{"compound": "zinc-blende mercuric selenide", "space_group": "No. 216", "method": "DFT-r2SCAN", "volume [Å³ per atom]": 29.7, "experiment": "volume 28.15 Å³/atom (diffraction)"}
{"compound": "Sn3Pb3Si2", "space_group": "P3m1", "system": "-1% uniaxial strain along [1-100]", "method": "MACE-MPA-0 (machine-learned potential)", "volume [Å³ per atom]": 33.5}
{"compound": "SnCdSSe", "space_group": "No. 123", "method": "DFT-PBE", "volume [Å³ per atom]": 24.2}
{"compound": "Co₂Ba₄Sb₂O₉", "space_group": "No. 69", "method": "PBE+U", "volume [Å³ per atom]": 17.5}
{"compound": "SiO2", "space_group": "P213", "method": "BKS (force field)", "volume [Å³ per atom]": 14.1, "experiment": "volume 15.29 Å³/atom (diffraction)"}
{"compound": "LaAlO₃ (lanthanum aluminum oxide)", "space_group": "No. 156", "method": "MACE-MPA-0 (machine-learned potential)", "remark": "doubtful: it relaxed to a cell whose proportions differ from the given one's by over 8%", "volume [Å³ per atom]": 13.8, "experiment": "LaAlO3 (Pm-3m): volume 11.08 Å³/atom (diffraction)"}
{"compound": "Pb₃S₂Se", "space_group": "No. 139", "method": "TPSS", "volume [Å³ per atom]": 27.6}
{"compound": "Ti5TaC6", "space_group": "C2/m", "method": "DFT-PBE", "volume [Å³ per atom]": 10.4}
{"compound": "SnBi2S6", "space_group": "R3", "system": "+2% biaxial strain in the (0001) plane", "method": "PBE+D3(BJ)", "volume [Å³ per atom]": 26.0}
{"compound": "SiGe5", "space_group": "I-4m2", "system": "at 1.5 GPa", "method": "GFN1-xTB (tight binding)", "volume [Å³ per atom]": 23.5}
{"compound": "Cu (copper)", "space_group": "No. 225", "method": "rSCAN", "volume [Å³ per atom]": 11.5, "experiment": "volume 11.60 Å³/atom (diffraction)"}
{"compound": "15R-zinc(II) sulfide", "method": "Stillinger-Weber (force field)", "volume [Å³ per atom]": 19.8, "experiment": "volume 19.85 Å³/atom (15-layer polytype, diffraction)"}
{"compound": "ordered W₀.₂₅Mo₀.₇₅S₁.₅Se₀.₅", "space_group": "No. 6", "system": "uniaxial strain ε = -0.5% along [010]", "method": "r2SCAN+D3(BJ)", "volume [Å³ per atom]": 18.5}
{"compound": "SmOCl (samarium oxychloride)", "space_group": "No. 129", "method": "PET-OMat-S (machine-learned potential)", "volume [Å³ per atom]": 18.2, "experiment": "volume 17.76 Å³/atom (diffraction)"}
{"compound": "cubic lithium bismuthide", "space_group": "No. 225", "method": "DFT-PBEsol", "volume [Å³ per atom]": 18.3}
{"compound": "Cd₃SeTe₂", "space_group": "No. 156", "system": "pressure: 4.5 GPa", "method": "PET-MAD-S 1.6 (machine-learned potential)", "volume [Å³ per atom]": 30.2}
{"compound": "hexagonal gallium(III) nitride", "system": "uniaxial strain ε = -2% along [1-100]", "method": "DFT-PBEsol", "volume [Å³ per atom]": 11.2, "experiment": "unstrained GaN (P63mc): volume 11.52 Å³/atom (diffraction)"}
{"compound": "ordered Ga₀.₅Al₁.₅O₃", "space_group": "No. 148", "system": "-1% equibiaxial strain in (0001)", "method": "MACE-MPA-0+D3(BJ) (machine-learned potential)", "volume [Å³ per atom]": 9.2}
{"compound": "MoSeTe", "space_group": "P63mc", "method": "DFT (LDA)", "volume [Å³ per atom]": 22.1}
{"compound": "β′-ZnAu", "method": "DFT-PBE", "volume [Å³ per atom]": 16.1, "experiment": "volume 15.48 Å³/atom (diffraction)"}
{"compound": "1T-palladium ditelluride", "method": "DFT-PBE", "volume [Å³ per atom]": 25.7, "experiment": "volume 23.90 Å³/atom (113 K, diffraction)"}
{"compound": "Fe2Ni", "space_group": "P-3m1", "method": "EAM (force field)", "volume [Å³ per atom]": 10.9}
{"compound": "TaWCSi", "space_group": "R3m", "system": "+1% biaxial strain in the (0001) plane", "method": "DFT-PBE", "volume [Å³ per atom]": 13.8}
{"compound": "Sn2Ge3Si3", "space_group": "P3m1", "system": "at 2 GPa", "method": "GFN1-xTB (tight binding)", "volume [Å³ per atom]": 24.4}